Computed values

fluorite-type scandium dihydride
functional: DFT-PBEsol
V/N: 8.8 Å^3/atom
measured: volume 9.12 Å³/atom (diffraction)

tetragonal IrPt3 (space group P4/mmm, No. 123)
functional: DFT-PBE
V/N: 15.4 Å^3/atom

Hg5S3Te2 (space group I-4m2)
functional: DFT-PBE
V/N: 30.7 Å^3/atom

triclinic AlGa6O12Sc (space group P1, No. 1), -0.75% biaxial strain in the (001) plane
functional: PET-MAD-S 1.6 (machine-learned potential)
V/N: 10.6 Å^3/atom

tetragonal distrontium iridium tetroxide (Sr2IrO4) (space group I4/mmm, No. 139), at 3 GPa
functional: DFT-PBE
V/N: 14.0 Å^3/atom
measured: Sr2IrO4 (I41/acd) at ambient pressure: volume 13.89 Å³/atom (diffraction)

rhombohedral ordered Mg0.5Zn0.5Se (space group R-3m, No. 166), -1% uniaxial strain along [0001]
functional: DFT-PBE
V/N: 20.0 Å^3/atom

monoclinic PtTaTe4 (space group P2/m, No. 10)
functional: PBE+D3(BJ)
V/N: 26.0 Å^3/atom

monoclinic Ga2LaN12Sc8Y (space group C2/m, No. 12)
functional: DFT-r2SCAN
V/N: 12.1 Å^3/atom

tetragonal P3Sc2Y (space group P4/mmm, No. 123)
functional: DFT-r2SCAN
V/N: 20.3 Å^3/atom

hexagonal AsAu3Ca3PSb (space group P-6, No. 174)
functional: DFT-PBEsol
V/N: 20.9 Å^3/atom

cubic perovskite barium titanate, at 3 GPa
functional: DFT-PBEsol
V/N: 12.4 Å^3/atom
measured: BaTiO3 (Pm-3m) at ambient pressure: volume 12.87 Å³/atom (diffraction)

monoclinic CaCo4Si4Zr (space group C2/m, No. 12), -0.75% uniaxial strain along [010]
functional: PET-OMat-S (machine-learned potential)
V/N: 14.1 Å^3/atom